Simulation summary

compound; space group; case; method; remark; result; expt.
Zn3PAs; #67; -; PET-MAD-S 1.6 (machine-learned potential); without LO-TO splitting; highest Γ-point phonon frequency 303 cm^-1; -
iron oxychloride; #13; -; LDA (VWN); -; magnetic moment 0.00 Bohr magnetons per atom; -
B2 IrAl; -; at 4 gigapascals; LDA; doubtful; DOS near EF (about ±0.2 eV) 0.250 states/eV per atom; -
Ba2TiRuO6; #12; -; revTPSS; -; "DOS near EF (about ±0.2 eV) 0.207 states/eV per atom; spin polarisation near the Fermi level -62.93 %; max. atomic spin moment ms 1.405 Bohr magnetons"; -
14H-silicon carbide; #156; ε_biax = -1.5% in the (10-10) plane; PBEsol; -; electron band mass 0.44 m_0; unstrained SiC (alpha, wurtzite, P63mc): electron mass 0.6 m_e (300 K)
ordered Ta0.5Nb0.5N; #187; -; PBE; -; "C33 797.8 GPa; C44 226.9 GPa"; -
CuFePt2F12; #2; -0.75% [100] uniaxial strain; PBEsol; -; "max. atomic spin moment ms 3.885 Bohr magnetons; energy relative to the unstrained structure 0.148 meV per atom; axial stress under uniaxial loading (tensile positive) -0.221 GPa"; -
NaAgLi2H8N4; C2; -; PBEsol; -; V/N 9.6 A^3/atom; -
W2Mo2SeTe7; #156; -; vdW-DF2; doubtful: it includes the strain energy of another functional's geometry; formation energy 0.06 eV per atom; -
ordered Mg0.5Zn0.5O; #160; ε_biax = +1% in the (0001) plane; PBE; -; (0001) out-of-plane strain -0.677 %; -
yttrium phosphide; #225; -; PBEsol; -; V/N 22.0 A^3/atom; volume 22.57 Å³/atom (diffraction)
PbZnSiS4; #160; at 1.5 gigapascals; optB88-vdW; -; calculated energy gap 0.00 eV; -
PbSnSSe; #160; -; PBE; -; lowest ω_opt(Γ) (< 0 if imaginary) 28.81 cm^-1; -
La2ScTaO7; #65; -; SevenNet-0+D3(BJ) (machine-learned potential); -; formation energy -3.28 eV per atom; -
InAlAsSb; Pm; -; r²SCAN; -; "density ρ 4.879 g/cm3; nearest-neighbor distance averaged over all atoms 2.585 Å; lattice constant a 7.506 Å; lattice parameter b 4.331 Å; unit-cell edge length c 7.517 Å; interaxial angle β in the conventional cell 109.5 °"; -
Pb3ZrSn2O9; Pmm2; -; SevenNet-l3i5 (machine-learned potential); -; V/N 14.6 A^3/atom; -